Calculated properties

crystal; symmetry; system; expt.; functional; remark; result
Nb8Cu; I4/mmm; -; -; optB86b-vdW; -; computed E_g 0.00 eV
Au4 Ca1 Sr1 Y2 Zn4; C2/m, no. 12; under biaxial strain of +2.4% in the (001) plane; -; DFT-r2SCAN; without LO-TO splitting; highest-frequency Γ mode without LO–TO splitting 179 cm-1
Ca2 Cd1 O3; Immm, no. 71; -; -; mBJ; -; computed lowest direct bandgap 4.436 eV
Al5 Cu4 Ru1; P4/mmm, no. 123; -; -; DFT-r2SCAN; -; heat of formation -0.35 eV/atom
Cs4Li4Te3Se; I4mm; -; -; rMGGAC; -; directionally averaged hole effective mass (harmonic mean) 0.949 m_e
wurtzite MgSe; P63mc; -; -; BEEF-vdW; -; volume 27.2 Å³/atom
C1 Si1 Sn1; P-3m1, no. 164; uniaxial strain ε = +3% along [1-100]; -; DFT-HSE06; -; frequency of the lowest Γ-point optical mode (negative values denote imaginary frequencies) 76.37 cm-1
Ca2AgInSe4; I-42m; -; -; DFT-PBEsol; -; ε(0) 8.6
Nb1 Pt2 S5 Se1; P3m1, no. 156; -; -; HSE06+D3(BJ); -; volume 18.0 Å³/atom
InGaSe2; P21/m; -; -; DFT-r2SCAN; -; volume 31.3 Å³/atom
SnSi9; Imm2; -; -; DFT-PBEsol; -; "cell length a 3.912 angstrom; b-axis length 19.59 angstrom; c-axis lattice parameter 5.543 angstrom; D_calc 2.904 g/cc; ⟨d_NN⟩ 2.370 angstrom"
Ag1 Al2 Zr2; P4/mbm, no. 127; -; -; DFT-PBEsol; -; "density of states N(E) averaged over approximately E_F ± 0.2 eV 0.441 states/eV per atom; G_VRH 73.36 GPa; E_VRH 181.5 GPa; stiffness matrix element C11 189.0 GPa; stiffness matrix element C12 86.10 GPa; stiffness matrix element C13 78.88 GPa"
Al1 As4 In4 P1; R3m, no. 160; -; -; DFT-HSE06; without LO-TO splitting; highest-frequency Γ mode without LO–TO splitting 365 cm-1
K1 Li1 S1; P63/mmc, no. 194; -; -; WC; -; computed lowest direct bandgap 2.801 eV
Ba1 Cd2; Fd-3m, no. 227; constrained to the BaIn2 lattice; -; DFT-r2SCAN; doubtful; ρ(300 K) 118.5 μΩ·cm
Mo2TiSi3; Amm2; -1.5% uniaxial strain along [010]; -; MACE-MPA-0 (machine-learned potential); -; volume 14.0 Å³/atom
Cu1 Mg1; P4/mmm, no. 123; constrained to the MgNi lattice; -; r2SCAN-L; -; computed E_g 0.00 eV
Pt2Mo-type MoNi2; -; under biaxial strain of -3% in the (001) plane; -; r2SCAN+rVV10; -; volume 11.5 Å³/atom
As1 Cu1 F1 Sr1; P4/nmm, no. 129; -; -; DFT-PBEsol; -; bulk elastic modulus 67 GPa
AlH3; R-3c; -; bulk modulus 40 GPa (synchrotron powder XRD under pressure); DFT-PBEsol; -; bulk elastic modulus 38 GPa
PtAu; R-3m; -; -; DFT-PBEsol; -; "D_calc 20.45 g/cc; ⟨d_NN⟩ 2.808 angstrom; cell length a 2.808 angstrom; c-axis lattice parameter 13.99 angstrom; average distance from the Au site to its 12 nearest neighbors 2.824 angstrom"
MoAgZn2; P4/mmm; -; -; PET-OMat-S (machine-learned potential); -; heat of formation 0.04 eV/atom
TiHfAu; P4/nmm; -; -; DFT (LDA); -; density of states N(E) averaged over approximately E_F ± 0.2 eV 1.020 states/eV per atom
Au2 Ba1 In2; I4/mmm, no. 139; -; -; PET-OMAD-S (machine-learned potential); without LO-TO splitting; highest-frequency Γ mode without LO–TO splitting 138 cm-1